DFT results

SevenNet-0 (machine-learned potential) gives Mn2 Nb1 O8 Ta1 in P2, #3 a volume of 11.4 Å³/atom.

DFT (LDA) predicts that Rb3PoF in Pm-3m has a volume of 31.0 Å³/atom.

DFT (r2SCAN) predicts that Bi1 N2 U2 in I4/mmm, #139 (+0.8% biaxial strain in the (001) plane) has a volume of 19.6 Å³/atom. As measured, unstrained Bi1 N2 U2 (I4/mmm) has a volume of 19.37 Å³/atom (diffraction).

HISS gives NiCu5 in Cmmm (at 2.5 GPa) a volume of 11.4 Å³/atom.

SevenNet-0 (machine-learned potential) gives PdNi3GeSi3 in R3 (+2% uniaxial strain along [11-20]) a volume of 12.6 Å³/atom.

DFT (r2SCAN) gives Al1 Ga1 Te2 in P4/nmm, #129 a volume of 25.1 Å³/atom.

DFT (PBEsol) predicts that Al1 Fe2 Si1 in P4/mmm, #123 has a volume of 10.8 Å³/atom.

PET-OMAD-S (machine-learned potential) gives CsCl-type CsBr (-2.4% biaxial strain in the (110) plane) a volume of 36.9 Å³/atom.

DFT (r2SCAN) predicts that Hf2 N5 Ru3 in I4/mmm, #139 has a volume of 10.6 Å³/atom.

DFT (PBEsol) gives TiCu6Al5 in Cmmm a volume of 13.1 Å³/atom.

r²SCAN+SOC gives Ag1 Al3 Hg4 in P4/mmm, #123 a volume of 19.5 Å³/atom.

rVV10 predicts that Mo1 Nb1 Se6 W1 in Cm, #8 has a volume of 21.7 Å³/atom.

PET-OMat-S (machine-learned potential) predicts that V2Se3 in P-31c has a volume of 19.1 Å³/atom.

hybrid DFT (HSE06) predicts that Al1 B1 Ba1 F2 O3 in P6_3/m, #176 (at 8 GPa) has a volume of 11.2 Å³/atom. In the lab, Al1 B1 Ba1 F2 O3 (P63/m) at ambient pressure shows a volume of 12.12 Å³/atom (diffraction).

r²SCAN+D3(BJ) predicts that Mo4 Re1 S6 Te4 in R3m, #160 (at 1 GPa) has a volume of 20.1 Å³/atom.

DFT (r2SCAN) gives Pb3CdSSe3 in P4mm (+1% biaxial strain in the (001) plane) a volume of 27.8 Å³/atom.

PET-OMAD-S (machine-learned potential) gives alpha-Mg2V2O7 in P2_1/c, #14 (-2% uniaxial strain along [010]) a volume of 11.6 Å³/atom. Measurements on unstrained Mg2V2O7 (P21/c) find a volume of 11.74 Å³/atom (diffraction).

DFT (PBEsol) predicts that Ge1 Pb4 Sn1 in Cm, #8 has a volume of 36.4 Å³/atom.

r²SCAN-L predicts that CdSiCl6 in R-3 has a volume of 22.0 Å³/atom.

DFT (PBEsol) gives Ba2 Mn1 Mo1 O6 in P4/mmm, #123 (remark: doubtful) a volume of 12.5 Å³/atom. Experiment gives Ba2 Mn1 Mo1 O6 (Fm-3m) a volume of 13.69 Å³/atom (diffraction).

PET-OMat-S (machine-learned potential) gives Mg5 Se4 Sn1 Te2 in P3m1, #156 a volume of 31.1 Å³/atom.

PET-OMat-S (machine-learned potential) predicts that Co1 Ge3 Pt4 in I4/mmm, #139 has a volume of 15.5 Å³/atom.

MACE-MPA-0 (machine-learned potential) gives As2 Au1 Cu1 O2 Se2 in P-4m2, #115 a volume of 15.7 Å³/atom.

DFT (PBEsol) predicts that F6 Mn1 Ti1 in Fm-3m, #225 has a volume of 15.4 Å³/atom.

HISS gives O3 Sr2 V1 in C2/m, #12 a volume of 14.2 Å³/atom.

EAM (force field) gives Co3 Ni1 Pd2 in Imma, #74 (remark: doubtful: it relaxed to a cell whose proportions differ from the given one's by over 8%) a volume of 12.5 Å³/atom.

DFT (PBEsol) gives In4 Ni1 Pd5 in C2/m, #12 a volume of 18.2 Å³/atom.

DFT (PBEsol) predicts that Np1 Pt2 in Fd-3m, #227 has a volume of 18.1 Å³/atom.

hybrid DFT (HSE06) predicts that Nb1 Ni2 Si2 Ta1 in Pmn2_1, #31 (at 16 GPa) has a volume of 12.5 Å³/atom.

MACE-MPA-0 (machine-learned potential) predicts that Cd4 Mg1 Se4 Te2 Zn1 in Pmm2, #25 (at 3 GPa) has a volume of 28.8 Å³/atom.

PET-OMAD-S+D3(BJ) (machine-learned potential) gives Ga2Al2Se3S in P3m1 (at 1 GPa) a volume of 21.8 Å³/atom.

DFT (PBEsol) predicts that Ni3 Pt4 W2 in C2/m, #12 has a volume of 13.5 Å³/atom.